Computed values

We ran PET-MAD-S 1.6 (machine-learned potential) on SbTiNbO₆ (P1̄) and found that its average volume per atom is 12.3 A^3/atom.

When CoAu₂Ag (Pmm2) is calculated with DFT (PBE), the average volume per atom is 16.4 A^3/atom.

We ran DFT (PBEsol) on edgarbaileyite (Hg₆Si₂O₇) (under uniaxial strain of +0.5% in the [010] direction) and found that its average volume per atom is 16.9 A^3/atom. In the lab, unstrained Hg6Si2O7 (C2/m) shows a volume of 16.74 Å³/atom (diffraction).

When In₂AlAsSb₂ (Pm) (biaxially strained by +1% in the (010) plane) is calculated with CHGNet 0.3.0 (machine-learned potential), the average volume per atom is 31.8 A^3/atom.

We ran MACE-MPA-0 (machine-learned potential) on Y₂CoO₄ (I4/mmm) and found that its average volume per atom is 12.3 A^3/atom.

When Mg2CdZnO4 (Imm2) is calculated with MACE-MPA-0 (machine-learned potential), the average volume per atom is 10.9 A^3/atom.

We ran DFT (PBEsol) on MgY2NiAg (Cmmm) (+3% biaxial strain in the (100) plane) and found that its average volume per atom is 22.2 A^3/atom.

We ran DFT (PBEsol) on RuCoNiAl₆ (P3̄m1) (ordered, space group P3̄m1, 0% unlike pairs) and found that its average volume per atom is 15.3 A^3/atom.

We ran DFT (r2SCAN) on ordered ZnS₀.₅Se₀.₅ (P3m1) (biaxially strained by +0.8% in the (0001) plane) and found that its average volume per atom is 21.4 A^3/atom.

When In₃GaPAs₃ (Pmm2) is calculated with PBE+D3(BJ), the average volume per atom is 26.3 A^3/atom.

We ran PET-OMat-S (machine-learned potential) on gamma-P3N5 (Imm2) (+1.2% biaxial strain in the (001) plane) and found that its average volume per atom is 9.8 A^3/atom. Experimentally, unstrained P3N5 (Imm2) has a volume of 9.25 Å³/atom (diffraction).

We ran DFT (PBEsol) on α-CsPbI3 (Pm-3m) (at 1 GPa) and found that its average volume per atom is 46.6 A^3/atom. Measurements on CsPbI3 (Pnma) at ambient pressure find a volume of 47.46 Å³/atom (295 K, diffraction).

When ordered Hf₀.₅Zr₀.₅O₂ (Pc) is calculated with SevenNet-0 (machine-learned potential), the average volume per atom is 11.5 A^3/atom.

When TiNb₆N₇ (R3̄m) is calculated with PET-OMat-S (machine-learned potential), the average volume per atom is 10.8 A^3/atom.

When MgZn₂O₃ (P3m1) (biaxially strained by -1.5% in the (101̄0) plane) is calculated with DFT-LDA, the average volume per atom is 11.4 A^3/atom.

When ordered MoGe₀.₇₅Sn₀.₂₅ (R3m) is calculated with PET-MAD-S 1.6 (machine-learned potential), the average volume per atom is 17.8 A^3/atom.

We ran rSCAN on La5AlO9 (P3m1) and found that its average volume per atom is 15.2 A^3/atom.

We ran PET-OMat-S (machine-learned potential) on M'-yttrium tantalate and found that its average volume per atom is 12.6 A^3/atom. Experiment gives it a volume of 12.22 Å³/atom (diffraction).

We ran DFT (PBE) on CoPtNi (Imm2) (+2% biaxial strain in the (001) plane) and found that its average volume per atom is 13.0 A^3/atom.

We ran DFT (r2SCAN) on Lu₂TaNbO₈ (Immm) and found that its average volume per atom is 12.9 A^3/atom.

When Sr2PtO2S2 (Imm2) (+1% uniaxial strain along [001]) is calculated with MACE-MPA-0 (machine-learned potential), the average volume per atom is 19.9 A^3/atom.

When ZrTa₂NbN₄ (Cmmm) (P = 3 GPa) is calculated with DFT (r2SCAN), the average volume per atom is 10.9 A^3/atom.

We ran DFT (PBEsol) on InAl2PAs2 (I-4m2) (at 2 GPa) and found that its average volume per atom is 23.0 A^3/atom.

We ran DFT (PBEsol) on VMo3N4 (P-3m1) (-1% biaxial strain in the (0001) plane) and found that its average volume per atom is 9.4 A^3/atom.